Task: estimate the LDA result for A-lanthanum sesquioxide.
Answer: mean atomic volume 15.8 Å³ per atom
Experimentally, La2O3 (Ia-3) has a volume of 18.62 Å³/atom (diffraction).

Task: estimate the GGA-PBEsol result for LaPtAlO6 (space group P312) (-2% biaxial strain in the (10-10) plane).
Answer: mean density of states in a window of roughly ±0.2 eV centred on EF 0.857 states/eV per atom, strain energy 6.823 meV/atom and mean in-plane stress σ∥ (positive = tensile) -4.135 GPa

Task: estimate the GGA-PBEsol result for monoclinic Ir₂CoZn (space group C2/m) (all spins aligned parallel).
Answer: mean density of states in a window of roughly ±0.4 eV centred on EF 1.172 states/eV per atom, spin polarisation in the vicinity of the Fermi level -19.10 % and largest on-site spin moment 1.306 μB

Q: What does PET-MAD-S 1.6 (machine-learned potential) give for orthorhombic BaAg₂Pd (space group Cmcm) (+0.8% isotropic strain within the (100) plane)?
A: The mean atomic volume is 25.0 Å³ per atom.

Q: What does GGA-PBEsol give for monoclinic Pd₄AuIn (space group C2/m) (-0.8% isotropic strain within the (001) plane)?
A: The calculated E_gap is 0.00 eV.

Q: What does HSE06+D3 give for monoclinic C₁₄H₁₄Cl₂N₂O₄Pt (space group C2/c) (external pressure of 3 GPa)?
A: The calculated E_gap is 3.34 eV.

Task: estimate the r²SCAN result for AgCuIn (space group P-6m2).
Answer: enthalpy of formation 0.08 eV per atom

Task: estimate the GGA-PBEsol result for tetragonal TiV₅C₄ (space group P4/m) (remark: without LO-TO splitting).
Answer: ω_max(Γ) 625 cm^-1

Q: What does HSE give for tetragonal LaAsS₄ (space group I4₁/a)?
A: The calculated E_gap is 1.32 eV.

Q: What does LAK give for cubic chromic chloride (CrCl₃) (space group Pm-3m) (at the lattice parameters of MoCl₃)?
A: The net magnetization is 0.75 μB per atom.
As measured, unstrained CrCl3 (R-3) has a saturation moment per atom of 0.72 μB (in a saturating field, magnetometry).

Task: estimate the MACE-MPA-0 (machine-learned potential) result for tetragonal ZrTiFe₂Ir₂Ga₂ (space group P-4m2).
Answer: G_Hill 69.19 GPa, Young's modulus E in the Hill approximation 183.5 GPa, elastic stiffness c11 288.8 GPa, elastic stiffness c12 89.27 GPa, elastic stiffness c13 156.1 GPa and elastic stiffness c33 205.7 GPa

Q: What does HSE06@PBE give for orthorhombic InAl₂P₃ (space group Imm2)?
A: The calculated E_gap is 2.22 eV.